First-principles data

At the hybrid DFT (HSE06) level, Mo₂AgScO₈ (P3̄m1) shows a calculated Eg (direct) of 4.816 eV.

At the PET-MAD-S 1.6 (machine-learned potential) level, Hg₂Zn₂SSe₃ (R3m) shows a min. optical phonon freq. at Γ (imag. as negative) of 17.44 cm⁻¹.

According to DFT (r2SCAN), NiLuSi (I4₁md) has a min. optical phonon freq. at Γ (imag. as negative) of 80.88 cm⁻¹.

According to hybrid DFT (HSE06), body-centered cubic silver has a density of electronic states g(E) within roughly 0.2 eV on either side of the Fermi level of 0.243 states/eV per atom and an avg. Fermi velocity vF of 16.28 10⁵ m/s.

At the PBEsol+D3(BJ) level, GaInSSe (R3m) ((0001) in-plane biaxial strain of +1.6%) shows a calculated band-gap energy of 0.41 eV.

At the SevenNet-l3i5 (machine-learned potential) level, NaSr2Ca2B3N6 (Fmmm) shows a K0 of 73 GPa.

At the DFT (r2SCAN) level, stannite-type SnCdCu₂Te₄ (+3% strain along [110], no Poisson relaxation) shows a ΔE vs. the undeformed cell of 6.401 meV/atom and a uniaxial stress (tension positive) of 2.016 GPa.

At the r²SCAN+D3(BJ) level, C₅H₁₃O₃P (P2₁/c) (pressurized to 2 GPa) (remark: doubtful) shows a conduction-band effective mass of 1.17 m₀.

According to r²SCAN-L, CdCu₄Hf (F4̄3m) has a formation energy of -0.13 eV/atom.

At the MACE-MPA-0 (machine-learned potential) level, ZnBe₃S₃Te (Pm) shows a mean atomic volume of 18.0 A^3/atom.

At the PET-OMat-S (machine-learned potential) level, Pd₂V₅ (I4/mmm) shows an elastic modulus C44 of 32.34 GPa, a Poisson's ratio (Hill) of 0.398, a vL (polycrystal) of 5.279 km/s, a transverse sound velocity vt of the polycrystalline aggregate of 2.174 km/s and a Debye temperature ΘD from the average sound velocity of 303.9 K.

At the PBEsol+DMFT level, In₂Ni₃Se₂ shandite ((0001) in-plane biaxial strain of -1%) shows a maximum PM-phase persistent d-shell moment of 0.071 μB, a largest instantaneous d-shell magnetic moment of 0.979 μB and a ratio of the quasiparticle effective mass to the band mass of 1.300.

Measurements on SbCl5 (P63/mmc) find a volume of 31.50 Å³/atom (diffraction). According to r²SCAN+D3(BJ), SbCl5 (P63/mmc) has a mean atomic volume of 30.7 A^3/atom.

According to DFT (LDA), Al₂GaZr (P4/mmm) has a min. optical phonon freq. at Γ (imag. as negative) of 129.7 cm⁻¹.

According to PET-OMAD-S+D3(BJ) (machine-learned potential), GaInS₃ (Cmc2₁) (-0.5% strain applied along the [001] axis) has a ΔE vs. the undeformed cell of 0.175 meV/atom and a uniaxial stress (tension positive) of -0.540 GPa.

According to r²SCAN+SOC, ZnAu₂IrSc₄ (R3̄m) (remark: doubtful: it includes the strain energy of another functional's geometry) has a formation energy of -0.84 eV/atom.